Calculated properties

| formula | space group | case | functional | remark | result | measured |
|---|---|---|---|---|---|---|
| CrVO3 | R3c | - | r²SCAN+U | the magnetic order is undecided | maximum local magnetic moment 2.39 μ_B; magnetization 0.00 T; ferromagnetic stabilization energy relative to the lowest competing magnetic order -29 meV per magnetic atom | - |
| Li2SrGeS4 | I-42m | - | HSE | - | mean atomic volume 21.0 Å³ per atom | volume = 20.73 Å³/atom (293 K, diffraction) |
| Li6Al2Si | P-3m1 | - | r²SCAN | - | lowest principal value of ρ_e-ph at 300 K from the r2SCAN functional 16.90 μΩ·cm; ρ_max/ρ_min over crystal directions in r2SCAN 3.86; r2SCAN electron-phonon resistivity at 77 K in the Ziman approximation 2.46 μΩ·cm; phonon-limited temperature coefficient of resistivity α (r2SCAN, 300 K) 0.401 % per K; Drude relaxation time at 300 K (r2SCAN) 13.7 fs; Drude plasma frequency calculated with r2SCAN 3.99 eV | - |
| HgAl2SiP4 (100) surface | I-42m | - | r²SCAN | - | surface energy per unit area 0.99 J m-2 | - |
| InGaAlSb3 | Imm2 | - | r²SCAN+rVV10 | - | a-axis lattice thermal conductivity at 300 K (r2SCAN, phonon BTE) 16.78 W/mK; r2SCAN lattice thermal conductivity κ_L in the b direction at 300 K from the phonon Boltzmann equation 17.10 W/mK; c-axis κ_lat at 300 K from first-principles Boltzmann transport (r²SCAN) 10.39 W/mK; phonon MFP at 50% of cumulative κ_L at 300 K from the Boltzmann transport equation with r2SCAN 243.9 nm; isotropic average of the lattice thermal conductivity tensor at 300 K without isotopic disorder (phonon Boltzmann equation, r2SCAN meta-GGA) 14.90 W/mK; τ_4ph⁻¹/τ_tot⁻¹ for heat-carrying modes (r2SCAN-BTE, T = 300 K) 18.2 % | - |
| Ga3WMo3Se11 | P321 | - | r²SCAN+rVV10 | - | calculated band-gap energy 1.23 eV | - |
| Rb2HgZn2GeTe6 (10-1) surface | P2_1 | - | r²SCAN+rVV10 | - | surface energy per unit area 0.15 J m-2 | - |
| SrCuSb | P6_3/mmc | - | r²SCAN+rVV10 | - | K_0 56 GPa | - |
| trimagnesium dinitride (01-15) surface | R3m | - | r²SCAN | - | surface energy per unit area 1.44 J m-2 | - |
| sodium thiocarbonate | C2/c | - | HSE | - | calculated lowest direct bandgap 2.67 eV | - |
| zinc carbodiimide | I-4m2 | - | r²SCAN+rVV10 | - | shear elastic modulus 17 GPa; Young's modulus (Y) 48 GPa | - |
| vanadium dioxide fluoride | Cmm2 | - | r²SCAN+U | without LO-TO splitting | highest phonon wavenumber at q = 0 (without LO–TO splitting) 1065 cm-1 | - |
| CuZnVO4(OH) | P2_12_12_1 | - | r²SCAN | - | formation energy per atom -1.69 eV atom⁻¹ | - |
| ordered Hg0.5Zn0.5Ga2O4 | F-43m | - | r²SCAN | - | mean atomic volume 11.1 Å³ per atom | - |
| LiMg2AlO4 | Cmmm | - | DD-r²SCANH | - | lowest direct band-to-band transition energy minus band gap in DD-r2SCANH 0.00 eV | - |
| palladium ditelluride | Pnma | - | GGA-PBEsol | - | mean atomic volume 24.3 Å³ per atom | PdTe2 (P-3m1): volume = 23.90 Å³/atom (113 K, diffraction) |
| bismuth indate | R3c | - | DD-RSH-CAM with spin-orbit coupling | - | calculated DD-RSH-CAM minimum direct gap minus fundamental gap 0.15 eV | - |
| Ca7Pb6La2Ge6Si3O34 | Pm | - | r²SCAN | - | optical dielectric constant calculated with r2SCAN 3.60 | - |
| CuZn2InS4 | I-4 | wavelength: 405, thickness: 500, diameter: 20, bias: 1.2, gap: HSE06, bands: semilocal | a photodiode's simulation (drift-diffusion, with HSE06's gap and AMSET on r²SCAN's bands) | - | QE at 405 nm 96 %; saturation photocurrent density 5288.1 A/cm² | - |
| Ba3GaN3HF | P-1 | - | r²SCAN | - | calculated band-gap energy 1.88 eV | - |
| Na2ZnSn4Ge (112) surface | I-42d | - | r²SCAN | may be polar | surface energy per unit area 0.57 J m-2 | - |
| pyrite-type magnesium dioxide | - | - | HSE | - | net magnetization 0.00 μ_B/atom | - |
| Pt3Si2 | P21/m | - | r²SCAN | - | formation energy per atom -0.57 eV atom⁻¹ | - |
| Sc4SiPS2 | I4/mmm | - | GGA-PBEsol | - | net magnetization 0.00 μ_B/atom | - |
| MgHfWO6 | R3 | - | r²SCAN, for one domain at 0 K | - | absolute value of the piezoelectric charge constant d_33 along the c axis 4.5 pC/N | - |
| In2SnTa2O6 | C2/m | - | r²SCAN+rVV10 | - | K_0 90 GPa | - |
| CsAu2In3 | R-3m | spin-orbit: if heavy | the Boltzmann equation for a metal (on r²SCAN's electron-phonon coupling, with PBEsol's spin-orbit correction) | - | resistivity due to phonon scattering at 300 K, calculated with the r2SCAN functional and any correction for spin-orbit interaction 29.14 μΩ·cm; phonon contribution to the resistivity at T = 300 K along the best-conducting axis 19.53 μΩ·cm; ρ_max/ρ_min over crystal directions 96.71; conduction-electron mean free path at 300 K calculated with r2SCAN plus any correction for spin-orbit interaction 10.0 nm; τ_Drude (300 K, r2SCAN, SOC-corrected where applicable) 12.6 fs; r2SCAN resistivity of a square wire of width 8 nm at 300 K, including any spin-orbit correction 35.6 μΩ·cm | - |
| CrTiVO6 | Pc | - | HSE06, on the structure from r²SCAN+U | - | HSE06 electronic dielectric constant 6.38 | - |
| K3NaMgP14 | P1 | no spin | r²SCAN | - | calculated density 1.90 g cm⁻³; atomization energy per atom 3.20 eV atom⁻¹ | - |
| Cs4AgPO4 | P2_1/c | carriers: holes | HSE06 with spin-orbit coupling where it matters, at 300 K | - | HSE06 hole DOS mass 3.92 m_0 | - |
| SrCeCu2O4 | C2/m | - | r²SCAN+U | - | calculated density 5.05 g cm⁻³; energy relative to the most stable decomposition products 27 meV atom⁻¹ | - |
| AgCu2TaSe4 | P-42m | temperature: 600, bands: hse06, carriers: holes, doping: 19 | strained cells' stresses (r²SCAN) | - | longitudinal elastic stiffness given to AMSET 55 GPa | - |